Calculated properties

Q: What does HSE06@PBE give for a sheet of In2TeSe (-2% biaxial strain in its plane)?
A: The theoretical smallest direct gap is 1.690 eV.

Task: estimate the TPSS result for BaPbPI [Pmm2] (at 1.5 GPa).
Answer: theoretical smallest direct gap 0.926 eV

Task: estimate the HSE03 result for Al6PAs2Sb3 [No. 156].
Answer: theoretical smallest direct gap 0.992 eV

Q: What does PBEsol give for ordered W0.75Mo0.25Se1.5Te0.5 [No. 6]?
A: The theoretical smallest direct gap is 0.982 eV.

Q: What does r²SCAN give for ordered Sn0.125Si0.875C [No. 8] (under +4.5% shear between [001] and [010])?
A: The theoretical smallest direct gap is 1.998 eV.

Task: estimate the PBEsol result for wurtzite aluminium phosphide.
Answer: theoretical smallest direct gap 2.329 eV
When AlP (F-43m) is measured, the smallest direct gap is 3.62 eV.

Q: What does WC give for wurtzite aluminum arsenide [No. 186]?
A: The theoretical smallest direct gap is 1.712 eV.
When AlAs (F-43m) is measured, the smallest direct gap is 3.13 eV (Gamma-Gamma).

Q: What does PW91 give for BP (boron phosphide) [No. 216] (using the BAs cell parameters)?
A: The theoretical smallest direct gap is 3.233 eV.
In the lab, BP (F-43m) shows a smallest direct gap of 4.25 eV (film, photo- and electroreflectance).

Q: What does LDA give for ordered Mg0.5Zn0.5O [No. 59] (-1% isotropic strain within the (010) plane)?
A: The theoretical smallest direct gap is 2.881 eV.
Experimentally, Mg0.5Zn0.5O (alloy, P63mc) has a band gap of 4.5 eV (film).

Task: estimate the LDA result for K6ZnS4 [No. 186] (+1.5% strain along the [11-20] axis, no transverse cell relaxation).
Answer: theoretical smallest direct gap 1.815 eV

Q: What does GFN1-xTB (tight binding) give for a two-dimensional (2D) nanosheet of ordered MoS0.5Se1.5?
A: The theoretical smallest direct gap is 1.339 eV.

Task: estimate the WC result for hexagonal germania (-1.2% isotropic strain within the (0001) plane).
Answer: theoretical smallest direct gap 3.284 eV
In the lab, unstrained GeO2 (hexagonal, quartz type, P3121) shows a band gap of 6.6 eV.